{"formula": "zinc-blende GaSb", "xc": "r2SCAN", "V/N [Å^3/atom]": 28.9}
{"formula": "filled skutterudite BaFe4Sb12", "xc": "r2SCAN+rVV10", "maximum site-projected spin moment [μ_B]": 0.845}
{"formula": "monoclinic WO3", "sg": "P21/c", "case": "(001)-plane biaxial strain: -0.8%", "xc": "PET-OMat-S (machine-learned potential)", "remark": "doubtful", "V/N [Å^3/atom]": 14.2, "measured": "unstrained WO3 (P21/c): volume = 13.22 Å³/atom (diffraction)"}
{"formula": "θ-TaN", "sg": "P-6m2", "case": "+3.6% uniaxial strain along [0001]", "xc": "r2SCAN", "lowest ω_opt(Γ) (< 0 if imaginary) [cm-1]": 482.5}
{"formula": "Ag2CuAl", "sg": "P3m1", "case": "at 5 GPa", "xc": "PBE", "remark": "doubtful", "mean Fermi speed [10⁵ m/s]": 9.257}
{"formula": "MgCrO4", "sg": "Cmcm", "case": "+2% strain along [001], no Poisson relaxation", "xc": "PBEsol", "theoretical direct band gap [eV]": 2.421}
{"formula": "PbGe4Se3Te2", "sg": "R3m", "case": "+2.4% equibiaxial strain in (0001), other strain components zero", "xc": "r2SCAN", "conduction-band effective mass [m0]": 0.25}
{"formula": "BiSbSTe2", "case": "two-dimensional (2D) nanosheet", "xc": "LAK", "remark": "doubtful", "E_vac − E_CBM [eV]": 4.74}
{"formula": "Mo2Ga5", "sg": "P4/mbm", "xc": "PBE", "density of states N(E) averaged over approximately EF ± 0.4 eV [states/eV per atom]": 0.491}
{"formula": "V11MnB6C2", "sg": "P2/m", "xc": "PBE", "theoretical Eg sampled on the k-grid (possibly larger than the full-zone gap, set to 0 when less than 0.1 eV) [eV]": 0.00}
{"formula": "ScTaGe4", "sg": "F222", "case": "+1.6% uniaxial strain along [100]", "xc": "PBE", "V/N [Å^3/atom]": 17.4}
{"formula": "Hf2ZrGeO8", "sg": "Amm2", "xc": "PBEsol", "V/N [Å^3/atom]": 10.8}
{"formula": "Cd2SSe", "sg": "P3m1", "case": "(0001)-plane biaxial strain: -1%", "xc": "PBE+D4", "theoretical band gap [eV]": 0.57}
{"formula": "TlI", "case": "two-dimensional (2D) nanosheet", "xc": "PBE", "ionisation energy [eV]": 5.33}
{"formula": "Pt4AgLiIn2", "sg": "P4/mmm", "xc": "LDA", "V/N [Å^3/atom]": 15.4}
{"formula": "MgCd2ZnTe4", "sg": "P3m1", "xc": "SevenNet-l3i5 (machine-learned potential)", "V/N [Å^3/atom]": 34.3}